Calculated properties

compound & symmetry & lab value & theory & result \\
\hline
C$_{14}$H$_{10}$Br$_{2}$Cu$_{2}$N$_{4}$ & C2/c & - & r2SCAN+rVV10 & electron band mass 16.00 m_e \\
C$_{16}$H$_{6}$N$_{4}$O$_{4}$ & P2$_{1}$ & - & r2SCAN+rVV10 & 2p orbital population per C atom (occupied states) 2.6; normalized first moment of the occupied C 2p projected density of states about the VBM -5.00 eV; 1s orbital population per H atom (occupied states) 0.7; normalized first moment of the occupied H 1s projected density of states about the VBM -5.88 eV; 2p orbital population per O atom (occupied states) 4.3; normalized first moment of the occupied O 2p projected density of states about the VBM -3.53 eV \\
K2NiF4-type barium orthoplumbate & - & band gap 1.45 eV (powder, diffuse reflectance) & HSE06 & calculated E$_{gap}$ 2.43 eV \\
AlLa$_{3}$Se$_{7}$V & P6$_{3}$ & - & r2SCAN+rVV10 & valence-band hole effective mass within the ab plane 9.1 m_e; c-axis hole effective mass 1.3 m_e \\
C$_{3}$CrWY$_{2}$ & Cm & - & r2SCAN & C44 67.1 GPa; C55 86.3 GPa; C66 91.5 GPa; C15 -30.2 GPa; C25 11.9 GPa; C35 10.9 GPa \\
CuO$_{8}$Rh$_{3}$Sr$_{2}$ & Cm & - & r2SCAN & C44 9.9 GPa; C55 10.9 GPa; C66 45.3 GPa; C15 -15.4 GPa; C25 -13.9 GPa; C35 -23.0 GPa \\
GdSn3 & Pm-3m & formation enthalpy -49.65 kcal/mol (AuCu3 type) & r2SCAN & formation energy -0.42 eV per atom \\
BiNb$_{2}$Pd$_{9}$ & P4/mmm & - & r2SCAN & average partial charge on niobium by Bader partitioning 1.51 e; average partial charge on palladium by Bader partitioning -0.38 e; average partial charge on bismuth by Bader partitioning 0.39 e \\